First-principles data

zinc-blende MgTe by DFT-HSE06 => calculated minimum direct energy gap 3.28 eV, bandgap calculated with spin–orbit coupling (SOC) 2.99 eV, calculated density 3.73 g/cm^3, decomposition energy ΔEd (compound minus competing phases) -505 meV/atom [expt.: band gap 3.6 eV; MgTe (wurtzite, P63mc): density 3.86 g/cm³ (calculated (X-ray) density)]
triclinic NiAlMo2O8 [P1] by r2SCAN+U => calculated minimum direct energy gap 1.21 eV
alpha-Y2Si2O7 by DFT-HSE06 => calculated minimum direct energy gap 6.68 eV, bandgap calculated with spin–orbit coupling (SOC) 6.54 eV
kuksite (Pb3Zn3(TeO6)(PO4)2) by DFT-HSE06 => calculated minimum direct energy gap 4.90 eV, bandgap calculated with spin–orbit coupling (SOC) 4.46 eV, calculated density 6.35 g/cm^3, decomposition energy ΔEd (compound minus competing phases) -28 meV/atom [expt.: band gap 4.9 eV (trigonal), density 6.469 g/cm³ (trigonal, X-ray density, X-ray diffraction)]
monoclinic ordered BeSnAs1.5P0.5 [C2] by DFT-HSE06 => calculated minimum direct energy gap 1.54 eV
Mg3As2 [Ia-3] by DFT-HSE06 => calculated minimum direct energy gap 2.05 eV [expt.: band gap 2.6 eV (cubic)]
LiScSi2O6 pyroxene [C2/c] by DFT-HSE06 => calculated minimum direct energy gap 7.22 eV, calculated density 3.06 g/cm^3, decomposition energy ΔEd (compound minus competing phases) 2 meV/atom
tetragonal BeAu2SiTe4 [I-4] by HSE06+D3 => calculated minimum direct energy gap 1.26 eV, calculated density 7.53 g/cm^3, decomposition energy ΔEd (compound minus competing phases) 53 meV/atom
Bi2GeTe4 [R-3m] by r2SCAN+D4 => calculated minimum direct energy gap 0.94 eV [expt.: band gap 0.19 eV (trigonal)]
tetragonal MgGa2SiN4 [I-42m] by DFT-HSE06 => calculated minimum direct energy gap 4.38 eV, calculated density 4.71 g/cm^3, decomposition energy ΔEd (compound minus competing phases) 30 meV/atom
ferroelectric LiTaO3 [R3c] by DFT-HSE06 => calculated minimum direct energy gap 5.43 eV [expt.: smallest direct gap 4.9 eV (298 K)]
trigonal Mg2GeO4 [P-3m1] by DFT-HSE06 => calculated minimum direct energy gap 5.43 eV [expt.: Mg2GeO4 (spinel, Fd-3m): optical gap 5.1 eV (film, spectroscopic ellipsometry)]